crystal, space group, system, experiment, theory, result
SnSiO4, P4_122, -, -, r²SCAN, volume 22.0 Å³/atom
SnSe2 (stannic selenide), R3m, at a pressure of 0.5 GPa, SnSe2 (P-3m1) at ambient pressure: volume 25.64 Å³/atom (diffraction), r2SCAN+D3(BJ), volume 24.6 Å³/atom
yttrium hypocarbide electride, R-3m, under +2.25% shear between [11-20] and [0001], -, mBEEF, density of states within about 0.2 eV of the Fermi level 0.696 states/eV per atom; mean Fermi velocity 2.130 10⁵ m/s
MnCoZn2, I4/mmm, -, -, r²SCAN, net magnetic moment 1.25 μB/atom
Rb3PoF, Pm-3m, -, -, B1WC, volume 33.9 Å³/atom
V2MoTe6, P-1, -, -, rVV10, net magnetic moment 0.03 μB/atom
WOs2Ga, P4/mmm, -, -, GGA-PBEsol, bulk modulus 313 GPa
MnFe7, Im-3m, -, -, MEAM (force field), shear modulus (Hill average) 84.42 GPa; Young's modulus (Hill average) 217.2 GPa; elastic constant C11 237.3 GPa; elastic constant C12 135.2 GPa; elastic constant C44 118.2 GPa; Poisson's ratio (Hill average) 0.286
PuNTe, P4/nmm, "under biaxial strain of +3% in the (001) plane, other dimensions fixed", -, HSE12, largest spin moment on one atom 3.735 μB
cubic strontium tin oxide, Pm-3m, biaxially strained by +1.5% in the (111) plane, unstrained SrSnO3 (Pnma): volume 13.07 Å³/atom (diffraction), SG4, volume 13.7 Å³/atom
Co4CuAl5, R-3m, biaxially strained by +3% in the (0001) plane, -, CHGNet 0.3.0 (machine-learned potential), volume 12.3 Å³/atom
Fe7Ni2, P-31m, -, -, r²SCAN, density of states within about 0.2 eV of the Fermi level 0.584 states/eV per atom; spin polarisation near the Fermi level -55.75 %; elastic constant C11 238.7 GPa; elastic constant C12 121.6 GPa; elastic constant C13 131.8 GPa; elastic constant C33 339.6 GPa
Sc3AlN4, C2/m, -, -, optB88-vdW, energy relative to the P2/m order -9.717 meV/atom
B5PAs3Sb, R3m, biaxially strained by +0.5% in the (0001) plane, -, r²SCAN, lattice constant a 3.438 Å; lattice constant c 41.90 Å; density 5.013 g/cm³; mean distance to the nearest neighbour 2.057 Å; shortest distance from P to its first shell of neighbours 1.953 Å; longest distance from P to its first shell of neighbours 2.078 Å
AuInGeSe2S2, C2, -1.6% uniaxial strain parallel to [100], -, HSE, theoretical band gap 1.73 eV
CaLaSn4, F-43m, -, -, MACE-MPA-0 (machine-learned potential), formation energy -0.43 eV/atom